Simulation summary

V3Mo2 (R-3m)
functional: r2SCAN
lowest q = 0 optical phonon frequency ν_opt (minus sign if imaginary): 206.0 cm^-1

TaNbAu2 (P4/mmm), on the lattice of TaNbPd2
functional: HSE06
remark: doubtful
mean magnitude of the group velocity on the Fermi surface: 5.295 10⁵ m/s

anti-CdI2-type tantalum hemicarbide
functional: SCAN+rVV10
theoretical band gap: 0.0 eV
measured: band gap 0 eV (a metal, no gap)

AgAl3 (C2/c, monoclinic), lattice fixed to that of CuAl3
functional: PBEsol
theoretical band gap: 0.0 eV

wurtzite Si0.5Ge0.5 (P63mc, hexagonal), (0001) in-plane biaxial strain of +2.4%
functional: r2SCAN
strain energy per atom: 15.51 meV per atom
mean biaxial stress (tension positive): 4.779 GPa

SrAgIn (Imm2, orthorhombic), (001) in-plane biaxial strain of -2.25%
functional: r2SCAN
largest Ag–ligand distance in the first coordination shell: 3.665 Å
ε_zz (z normal to the (001) plane): 2.424 %

TlPS2Se2 (P1, triclinic)
functional: r2SCAN
lowest q = 0 optical phonon frequency ν_opt (minus sign if imaginary): 53.51 cm^-1
average electronic part of the relative permittivity: 7.253
isotropically averaged refractive index n(λ → ∞): 2.693

rhombohedral barium bismuthate, [0001] axis strained uniaxially by +1.6%
functional: PBEsol
volume per atom: 16 Å^3/atom
measured: unstrained BaBiO3 (R-3): volume 16.52 Å³/atom (diffraction)

Ti5Sn (Cmmm, orthorhombic)
functional: PBEsol
enthalpy of formation: -0.2 eV atom⁻¹

NaInS (Cmcm, orthorhombic)
functional: PET-MAD-S 1.6 (machine-learned potential)
K_0: 31 GPa

Mg2Y2LuIn (P-3m1)
functional: r²SCAN+SOC
volume per atom: 26 Å^3/atom

ordered Mg0.5Zn0.5Te (Pmc21, orthorhombic), (100) in-plane biaxial strain of +1.2%
functional: LDA
theoretical smallest valence-to-conduction band gap at the same k-point: 1.316 eV

CsRbPdCuCl6 (I-4m2)
functional: r2SCAN
volume per atom: 25 Å^3/atom

Sr4N2BrI (R-3m)
functional: HISS
theoretical smallest valence-to-conduction band gap at the same k-point: 3.325 eV

AgIn (P63/mmc)
functional: SCAN+rVV10
theoretical band gap: 0.0 eV

CaCd2PdPt (Cmcm, orthorhombic)
functional: r2SCAN
volume per atom: 21 Å^3/atom